Formula, Symmetry, Case, Theory, Remark, Result, observed
tetragonal zirconium chloride, I-42m, at a pressure of 8 GPa, HSE06+D3, -, wavenumber of the lowest-lying optical phonon at the Brillouin zone centre (negative if imaginary) 82.59 1/cm, -
orthorhombic Cu4TiTe2S2, Fmm2, -, AM05, -, mixing energy relative to Cu4TiS4 and Cu4TiTe4 in the I-42m structure 33.03 meV per atom, -
scheelite-type calcium molybdenum oxide, -, "uniaxially strained by +2% along [001], zero transverse strain", PBEsol, -, wavenumber of the lowest-lying optical phonon at the Brillouin zone centre (negative if imaginary) 100.9 1/cm; one-third of the trace of the high-frequency dielectric tensor 4.008; zero-frequency electronic refractive index (directional average) 2.002; extraordinary minus ordinary refractive index 0.011, "unstrained CaMoO4 (powellite, I41/a): size of the birefringence = 0.011 (at 589 nm); unstrained CaMoO4 (powellite, tetragonal, I41/a): refractive index = 1.974 (at 589 nm)"
tetragonal Pd5Pb7, I4mm, -, r2SCAN, without LO-TO splitting, highest Γ-point phonon frequency 148 1/cm, -
AcCuOTe, P4/nmm, -, r2SCAN+D3(BJ)-ATM, -, static dielectric constant κ 16.6, -
tetragonal Co2RuSi2, I4/mmm, +2% biaxial (001) strain at constant perpendicular cell length, LDA, -, magnetic moment 0.07 Bohr magnetons per atom, -
C49 titanium disilicide, -, -, vdW-DF-cx, -, formation energy from the elements -0.63 eV/atom, "TiSi2 (Fddd): formation enthalpy = -170.9 kJ/mol (powder, high-temperature calorimetry)"
tetragonal LuRuIrGa2, I-4m2, fixed LaRuIrGa2 cell, PBEsol, -, ρλ product along [001] 81.36 10⁻¹⁶ Ω m², -
hexagonal vanadium disilicide, P6222, fixed HfSi2 cell, HSE06, -, wavenumber of the lowest-lying optical phonon at the Brillouin zone centre (negative if imaginary) 96.90 1/cm, -
monoclinic FrAu2CuSe2, C2/m, -, r2SCAN, without LO-TO splitting, highest Γ-point phonon frequency 301 1/cm, -
orthorhombic MgHg2Se2Te, Imm2, -, PBEsol, -, average volume per atom 29.9 Å3/atom, -
tetragonal BeHgGeS4, I-4, -, HISS, -, wavenumber of the lowest-lying optical phonon at the Brillouin zone centre (negative if imaginary) 63.51 1/cm, -